Calculated properties

Experiment gives TeO2 (P41212) a volume of 14.66 Å³/atom (diffraction). DFT-HSE06 gives TeO2 (space group #206) an average volume per atom of 16 A^3/atom. DFT-r2SCAN gives TaTi4N4 (space group #87) an average volume per atom of 11 A^3/atom. DFT-HSE06 predicts that Zr2ScBa3O8F (space group #99) has an average volume per atom of 15 A^3/atom. DFT-r2SCAN gives Ti8Os4Ir8Ge3Si5 (space group R3m) an average volume per atom of 15 A^3/atom. r2SCAN+rVV10 predicts that PdBi3La12Se8 (space group #12) has an average volume per atom of 30 A^3/atom. DFT-HSE06 gives InTl3O6 (space group #148) an average volume per atom of 14 A^3/atom. r2SCAN+U gives Mg7MnO8 (space group Fm-3m) an average volume per atom of 10 A^3/atom. r2SCAN+rVV10 gives LiVO4H2 (space group #5) an average volume per atom of 11 A^3/atom. DFT-HSE06 predicts that Cu3Ta4O12 (space group Immm) has an average volume per atom of 11 A^3/atom. DFT-r2SCAN predicts that Ag2Ge13O24 (space group #14) has an average volume per atom of 10 A^3/atom. DFT-r2SCAN gives Be4CuIr (space group #216) an average volume per atom of 9 A^3/atom. DFT-r2SCAN predicts that Na3HI2 (space group #63) has an average volume per atom of 29 A^3/atom. DFT-r2SCAN predicts that Ba2LiNaB12Se2 (space group #20) has an average volume per atom of 14 A^3/atom. DFT-r2SCAN predicts that InPd5Hf3 (space group #129) has an average volume per atom of 18 A^3/atom. r2SCAN+rVV10 predicts that CdIn4P4S (space group R3m) has an average volume per atom of 25 A^3/atom. DFT-r2SCAN gives Ga4Zr10Sc2C7Br (space group #194) an average volume per atom of 16 A^3/atom. r2SCAN+rVV10 gives Nd2As3Se2 (space group C2/m) an average volume per atom of 24 A^3/atom. Measurements on ZrLa2S5 (Pnma) find a volume of 21.71 Å³/atom (100 K, diffraction). r2SCAN+rVV10 predicts that ZrLa2S5 (space group #62) has an average volume per atom of 22 A^3/atom. DFT-r2SCAN predicts that Na2Ir3O9 (space group Cmcm) has an average volume per atom of 12 A^3/atom. DFT-r2SCAN gives HfSc2GeSe6 (space group #148) an average volume per atom of 25 A^3/atom. r2SCAN+rVV10 predicts that BeSiAs2 (space group Pmc21) has an average volume per atom of 19 A^3/atom. In experiments on NbRbO3 (P-1), the volume is 17.24 Å³/atom (diffraction). DFT-PBEsol gives NbRbO3 (space group #160) an average volume per atom of 13 A^3/atom. r2SCAN+rVV10 predicts that GaKGe (space group #129) has an average volume per atom of 25 A^3/atom. DFT-r2SCAN predicts that AlIn2TlS4 (space group #15) has an average volume per atom of 27 A^3/atom.